Simulation summary

Crystal, Symmetry, Case, lab value, Theory, Remark, Result
cubic titanium dihydride, -, -, "formation enthalpy -144 kJ/mol (cubic, 298 K)", PBE, -, formation enthalpy -0.49 eV per atom
CsAg5Te3, P4_2/mnm, -, "a = 14.672, c = 4.601 Å (diffraction)", rVV10, -, cell parameter a 14.831 Å; lattice parameter c 4.635 Å
NaCrSi2O6, C2/c, -, -, PBE, in its own antiferromagnetic order, magnetization M 0.00 μ_B/atom
L12 LaPd3, Pm-3m, -, -, HSE06, -, formation enthalpy -0.98 eV per atom
wulfenite (PbMoO4), I41/a, -, volume 14.88 Å³/atom (diffraction), AM05, -, mean atomic volume 15.0 Å³ per atom
CaC2-type LuC2, I4/mmm, -, -, LAK, -, mean atomic volume 13.1 Å³ per atom
Tl4CdI6, P4/mnc, -, -, r²SCAN-L, -, formation enthalpy -0.76 eV per atom
Cs2Sb, Pnma, -, -, "HSE06, corrected for spin-orbit coupling", it relaxed far from the starting structure, formation enthalpy -0.47 eV per atom
Tl2Hg3Se4, C2/c, -, -, r2SCAN, -, formation enthalpy -0.34 eV per atom
chalcopyrite copper iron sulfide, -, -, formation enthalpy -181 kJ/mol (tetragonal), PBE, -, formation enthalpy -0.38 eV per atom
pyrochlore neodymium zirconate, -, -, -, r²SCAN+D3, without LO-TO splitting, highest optical phonon frequency at Γ 758 cm^-1
CsTa3O6(SeO3)2, P-3m1, -, -, "r²SCAN+rVV10, corrected for spin-orbit coupling", -, calculated energy band gap 3.09 eV
rock-salt silver(I) bromide, Fm-3m, -, static permittivity 12.2 (293 K), r²SCANh, -, static dielectric constant κ 12.3
mixed-valence perovskite CsAuCl3, -, -, "a = 7.49, c = 10.87 Å (tetragonal perovskite superlattice)", r2SCAN, -, cell parameter a 7.451 Å; lattice parameter c 10.981 Å
half-Heusler MnIrSn, -, -, -, AM05, in its own antiferromagnetic order, magnetization M 0.00 μ_B/atom
BiSeI (bismuth selenoiodide), Pnma, -, "volume 32.34 Å³/atom (293 K, diffraction)", r2SCAN, -, mean atomic volume 35.1 Å³ per atom
tetragonal bismuthyl iodide, P4/nmm, -, -, PBEsol, the highest polar mode's, TO phonon frequency at Γ 437 cm^-1
A-type cerous oxide, -, -, Ce2O3 (P321): volume 15.80 Å³/atom (diffraction), revTPSS, -, mean atomic volume 15.1 Å³ per atom
TlInP2Se6, P-1, on the r2SCAN+rVV10 structure, -, HLE17, -, calculated smallest direct gap 1.88 eV
Mg2Si (magnesium silicide), Fm-3m, -, "shear modulus 47.6 GPa (single crystal, isotropic average of measured single-crystal elastic constants), Young's modulus 117.7 GPa, Poisson's ratio 0.18, C11 121 GPa, C12 22 GPa (300 K)", AM05, -, isotropic shear modulus 46.6 GPa; polycrystalline Young's modulus E 109 GPa; isotropic transverse contraction ratio 0.170; single-crystal elastic constant C11 118 GPa; single-crystal elastic constant C12 23.7 GPa; single-crystal elastic constant C13 23.7 GPa
spinel MnFe2O4, Fd-3m, -, -, LAK, -, single-crystal elastic constant C33 222 GPa; single-crystal elastic constant C44 85.1 GPa; single-crystal elastic constant C66 85.1 GPa
CeRhAs, Pnma, -, -, optB88-vdW, -, single-crystal elastic constant C33 200 GPa; single-crystal elastic constant C44 25.8 GPa; single-crystal elastic constant C66 36.4 GPa
Na2Ga2GeS6, Fdd2, -, "a = 12.405, b = 22.73, c = 7.274 Å (single crystal, 293 K, single-crystal X-ray diffraction, on the paper's own axes)", HSE06+D3, -, cell parameter a 12.506 Å; unit-cell edge length b 22.194 Å; lattice parameter c 7.099 Å
Re2P, Pnma, -, -, r²SCANh, -, isotropic shear modulus 210 GPa; polycrystalline Young's modulus E 521 GPa; isotropic transverse contraction ratio 0.238; single-crystal elastic constant C11 713 GPa; single-crystal elastic constant C12 218 GPa; single-crystal elastic constant C13 213 GPa